{"compound": "monoclinic Ga2Se3", "method": "r²SCANh", "calculated min. direct gap [eV]": 2.21, "ρ [g/cm3]": 4.98, "decomposition energy ΔEd (compound minus competing phases) [meV per atom]": -22, "experiment": "band gap 2.28 eV (optical absorption edge)"}
{"compound": "h-MgO", "method": "r²SCAN+rVV10", "V/N [Å3/atom]": 10.9, "experiment": "MgO (Fm-3m): volume 9.34 Å³/atom (diffraction)"}
{"compound": "Zn15PbGe16As8P24", "space_group": "P1", "system": "(11-2) surface", "method": "r²SCAN", "remark": "may be polar", "surface energy per unit area [J m⁻²]": 0.79}
{"compound": "AuGa3(NO2)4(NO3)16", "space_group": "C2", "method": "r²SCAN+rVV10", "net magnetization [μB/atom]": 0.00}
{"compound": "Hf3Ta2Ge3C", "space_group": "P63/mcm, #193", "method": "r²SCAN", "calculated band gap Eg [eV]": 0.00}
{"compound": "BaNdInO4", "space_group": "P21/c, #14", "method": "r²SCAN", "equilibrium crystal shape (ECS) elongation": 1, "Wulff shape flatness": 1.04, "dominant facet family's share of the equilibrium crystal shape (ECS) area [%]": 27, "average surface energy of the equilibrium crystal shape [J m⁻²]": 1.04, "formation energy of a 5 nm nanoparticle [eV per atom]": -2.666, "ECS sphericity": 0.93}
{"compound": "Li2Ga3SbO8", "space_group": "P4332", "method": "r²SCAN", "bulk modulus B [GPa]": 137}
{"compound": "Ba3Nb4O13", "space_group": "C2/c, #15", "system": "(100) slab", "method": "G0W0 from r²SCAN, with the vacuum from r²SCAN", "remark": "about 0.7 eV more on a face of like energy", "electron affinity χ of the lowest-energy surface from G_0W_0 [eV]": 0.95, "IP (G0W0, most stable surface) [eV]": 7.62}
{"compound": "Ni2PtSi", "space_group": "I4/mcm, #140", "method": "r²SCAN", "net magnetization [μB/atom]": 0.00}
{"compound": "Ag5CdCl8", "space_group": "I-4, #82", "method": "r²SCAN+rVV10", "E_f [eV per atom]": -0.80}
{"compound": "La3CdO", "space_group": "Imma, #74", "method": "r²SCAN+rVV10", "calculated band gap Eg [eV]": 0.00}
{"compound": "BaSr3Hf4O12", "space_group": "P4/mmm, #123", "system": "(201) slab", "method": "r²SCAN", "surface energy per unit area [J m⁻²]": 1.42}
{"compound": "Bi3ScO6", "space_group": "R-3, #148", "method": "HSE", "calculated band gap Eg [eV]": 3.58}
{"compound": "Li2BaTe2", "space_group": "P-3m1, #164", "method": "DD-RSH-CAM with spin-orbit coupling", "calculated band gap Eg [eV]": 3.15}
{"compound": "TiCoPt", "space_group": "Cmcm, #63", "method": "r²SCAN", "G [GPa]": 76, "elastic modulus (E) [GPa]": 202}
{"compound": "Fe3Ir4", "space_group": "I4/mmm, #139", "system": "(101) slab", "method": "r²SCAN", "surface energy per unit area [J m⁻²]": 2.61}